First-principles data

PBE run on NaNCO(11-20) [R3m, rhombohedral], 3.5 Å thin film finished: ionization potential = 6.54 eV
LDA run on ZrPtS2Te2 [Pm, monoclinic], nanosheet, 1 layer thick (remark: doubtful) finished: electron work function = 4.64 eV
PBE run on ScVC2 [R-3m] finished: a = 3.073 angstrom, lattice parameter c = 15.44 angstrom, ρ_calc = 4.732 g/cm³, ⟨dNN⟩ = 2.152 angstrom, minimum distance between any two atoms = 2.110 angstrom
PBE run on CdTeMoO6 [P-42_1m, tetragonal], nanosheet, 2L (remark: doubtful) finished: directional harmonic mean hole mass ⟨1/mh*⟩⁻¹ = 2.128 m0
PBEsol run on HfSe, (11-20)-oriented slab, approx. thickness 9 Å, Te instead of the outermost Se finished: N(E) within ~0.2 eV of EF = 0.628 states/eV per atom
WC run on SiGeN2O [Cc, monoclinic] finished: theoretical bandgap = 3.92 eV
PBE run on ZnP2O6(001) [C2/c, monoclinic], 4.7 Å thin film finished: ⟨dNN⟩ = 1.567 angstrom, height difference between the highest and lowest nuclei in the film = 6.343 angstrom, minimum distance between any two atoms = 1.464 angstrom
r2SCAN run on SrS, (001) film, about 9 Å thick finished: conduction band minimum below the vacuum level = 1.80 eV
optB88-vdW run on HfZr3O8 [P-4m2], neutral Hf vacancy, 48-atom cell finished: net spin magnetization integrated over the cell = 4 μB, maximum spin magnetic moment on a single atom = 0.676 μB
LDA run on TiCo2Hg(110) [Fm-3m, cubic], 8.6 Å thin film finished: electron work function = 4.84 eV
r2SCAN+rVV10 run on MgSn5O6 [Cm], neutral Sn vacancy (site 5 of 5), 36-atom cell, from the pure elements (remark: doubtful: it includes the strain energy of another functional's geometry) finished: formation energy E_f = 2.54 eV
PBE run on ScNi2 [Fd-3m], Ta substituting for Sc, 1 in 8 finished: substitution energy E_sub = 1.13 eV
GFN1-xTB (tight binding) run on Sn3Ge5 [P-43m, cubic] finished: S-wave velocity of the polycrystalline material = 2.069 km s⁻¹, Debye temperature from elastic wave velocities = 230.3 K
r2SCAN run on Ni3In2Bi2 [C2/m] finished: minimum distance between any two atoms = 2.665 angstrom
HSE06@PBE run on InGa3P4(11-20) [P3m1, trigonal], 7.9 Å thin film finished: conduction band minimum below the vacuum level = 3.51 eV
PBEsol run on Hf3S2Se2Te2, neutral tellurium-site vacancy in a sheet, 27-atom host supercell, chemical potentials taken from the elemental phases finished: formation energy E_f = 2.32 eV
r2SCAN+rVV10 run on WMoS2Se2 [Pm, monoclinic], sulfur-site phosphorus (site 2 of 4), substitution level 1/8 finished: theoretical width of the largest electronic gap close to EF = 0.559 eV, theoretical energy gap between occupied and unoccupied states = 0.000 eV [experiment: WMoS2Se2 (alloy, P63/mmc): optical gap = 1.74 eV (nanostructure, UV-Vis absorbance)]
PBE+D3(BJ) run on HfPtS2Se2 [Pm], sheet, 1 layer finished: energy of cleavage = 0.48 J m-2
LDA run on La2MnGa6(111) [Fm-3m, cubic], 5.1 Å thin film (remark: doubtful: it includes the strain energy of another functional's geometry) finished: surface energy γ = 1.33 J m-2
LDA run on TiTaCo6 [P4/mmm, tetragonal], neutral tantalum-on-titanium antisite defect, calculated in a cell of 32 atoms finished: avg. 1NN radial relaxation around the defect (+ outward, − inward) = 0.022 angstrom, maximum host-atom displacement = 0.023 angstrom
PBE run on Li2GaAlO4 [C2/m] finished: a = 9.796 angstrom, cell length b = 2.885 angstrom, lattice parameter c = 5.015 angstrom, ρ_calc = 4.150 g/cm³, ⟨dNN⟩ = 1.993 angstrom, conventional unit-cell parameter β = 99.67 °
PBE run on Ge-I finished: bulk modulus K = 60 GPa [experiment: bulk modulus = 75 GPa (4-coordinated)]
PBE run on D019 Mg3Sn(0001), 5.1 Å thin film finished: surface energy γ = 0.59 J m-2
LDA run on W3Mn(0001) [R-3m, rhombohedral], 5.3 Å thin film finished: ⟨dNN⟩ = 2.438 angstrom, height difference between the highest and lowest nuclei in the film = 3.866 angstrom, minimum distance between any two atoms = 2.304 angstrom
PBEsol run on InGaAlP3 [Imm2], (010) surface, 4.0 Å film finished: ⟨dNN⟩ = 2.329 angstrom, height difference between the highest and lowest nuclei in the film = 3.115 angstrom, minimum distance between any two atoms = 2.281 angstrom
PBEsol run on Ta2O5(110) [Cmmm, orthorhombic], 3.7 Å thin film finished: ⟨dNN⟩ = 1.888 angstrom, height difference between the highest and lowest nuclei in the film = 2.334 angstrom, minimum distance between any two atoms = 1.822 angstrom
PBE+D3(BJ) run on MoReS4 [Cm, monoclinic] finished: enthalpy of formation = -0.72 eV atom⁻¹
PET-OMat-S (machine-learned potential) run on NiAl2In [P2/m, monoclinic] finished: VRH shear modulus G = 35.52 GPa, E_VRH = 93.75 GPa, highest Gamma-point phonon wavenumber of the calculated cell = 291.9 cm-1, ΔE_mix vs. R-3m NiAl3 and R-3m NiIn3 = 146.0 meV per atom
HSE03 run on Na2ClBr [R-3m, rhombohedral] finished: theoretical bandgap = 5.16 eV
r2SCAN run on rocksalt AgCl, neutral chlorine-site vacancy, 32-atom cell, Ag-rich growth conditions (remark: doubtful: it includes the strain energy of another functional's geometry) finished: formation energy E_f = 1.18 eV
non-SCC DFTB (tight binding) run on rutile-type SiO2(110), 11.8 Å thin film finished: surface energy γ = 0.66 J m-2 [experiment: SiO2 (phase not stated): mean surface energy = 0.2577 J/m² (powder, filler surface in air, sum of dispersion and polar components, gravimetric wetting measurement)]
r2SCAN+D3(BJ) run on TaWS3Se [P3m1, trigonal], selenium-site phosphorus (next to 3 W), substitution level 1/6 finished: a = 3.279 angstrom, lattice parameter c = 24.78 angstrom, average distance from the impurity site to the 3 nearest atoms = 2.411 angstrom, change in cell volume per atom = -0.293 %